{"formula": "Sc2InTe2S2", "sg": "C2/m", "xc": "PET-OMat-S (machine-learned potential)", "volume [Å³ per atom]": 28.0}
{"formula": "rhombohedral S", "sg": "R-3", "case": "pressurized to 0.5 GPa", "xc": "SevenNet-l3i5+D3(BJ) (machine-learned potential)", "remark": "doubtful: it relaxed to a cell whose proportions differ from the given one's by over 8%", "volume [Å³ per atom]": 21.0, "lab value": "S (R-3) at ambient pressure: volume = 23.56 Å³/atom (183 K, diffraction)"}
{"formula": "ZnCd3Te4", "sg": "R3m", "xc": "HSE06", "volume [Å³ per atom]": 33.7}
{"formula": "AuYGe", "sg": "P6_3mc", "xc": "PBEsol", "volume [Å³ per atom]": 20.3, "lab value": "volume = 20.52 Å³/atom (diffraction)"}
{"formula": "L12 InAg3", "case": "uniaxial strain ε = +1% along [111]", "xc": "HSE06", "remark": "doubtful: the k-mesh, or the interpolation on it, may be too coarse", "volume [Å³ per atom]": 18.8, "lab value": "unstrained InAg3 (Pm-3m): volume = 17.79 Å³/atom (diffraction)"}
{"formula": "AuV2", "sg": "C2/m", "xc": "PBEsol", "volume [Å³ per atom]": 14.3}
{"formula": "Ca3AsBrCl2", "sg": "P4/mmm", "xc": "vdW-DF2", "volume [Å³ per atom]": 29.6}
{"formula": "ZrScInAl", "sg": "I4/mmm", "xc": "PET-MAD-S 1.6 (machine-learned potential)", "volume [Å³ per atom]": 20.6}
{"formula": "InLa2Si", "sg": "P4/mmm", "xc": "r2SCAN", "volume [Å³ per atom]": 27.9}
{"formula": "RhSi", "sg": "P2_1/c", "xc": "PBEsol", "volume [Å³ per atom]": 13.0, "lab value": "volume = 13.04 Å³/atom (diffraction)"}
{"formula": "CuYSe2", "sg": "R-3m", "xc": "rev-vdW-DF2", "volume [Å³ per atom]": 29.0}
{"formula": "BeZn2Se2Te", "sg": "P3m1", "xc": "BEEF-vdW", "volume [Å³ per atom]": 23.7}
{"formula": "ZrSnS3Se", "sg": "Cm", "xc": "r2SCAN+D3(BJ)-ATM", "volume [Å³ per atom]": 24.2}
{"formula": "Zn4CdTe4S", "sg": "I-4", "xc": "Stillinger-Weber (force field)", "volume [Å³ per atom]": 27.5}
{"formula": "YVOSe2", "sg": "C2/m", "case": "at 10 GPa", "xc": "r2SCAN+D3(BJ)", "volume [Å³ per atom]": 16.3}
{"formula": "LaZnSi", "sg": "P4/nmm", "xc": "PET-OMAD-S (machine-learned potential)", "volume [Å³ per atom]": 21.6}
{"formula": "AlAgCOCl4", "sg": "P-1", "xc": "r2SCAN+D3(BJ)", "volume [Å³ per atom]": 24.0}
{"formula": "ZrLi2Na2O4", "sg": "C2/m", "xc": "PET-OMat-S (machine-learned potential)", "volume [Å³ per atom]": 12.4}
{"formula": "Sn3Mn4Y2Si", "sg": "Amm2", "xc": "PBEsol", "remark": "not the ground state", "volume [Å³ per atom]": 18.6}
{"formula": "wurtzite CdTe", "sg": "P63mc", "xc": "r2SCANh+SOC", "volume [Å³ per atom]": 35.1, "lab value": "CdTe (F-43m): volume = 34.01 Å³/atom (diffraction)"}
{"formula": "Fe2Al3", "sg": "I4/mmm", "xc": "PBEsol", "volume [Å³ per atom]": 12.1}
{"formula": "PdK2F3Br", "sg": "Amm2", "xc": "AM05", "volume [Å³ per atom]": 20.8}
{"formula": "SbAl2B2As5", "sg": "R3m", "xc": "MACE-MPA-0 (machine-learned potential)", "volume [Å³ per atom]": 21.1}
{"formula": "CsKH2S2", "sg": "Pm", "case": "+1% biaxial strain in the (100) plane", "xc": "PBEsol", "volume [Å³ per atom]": 26.7}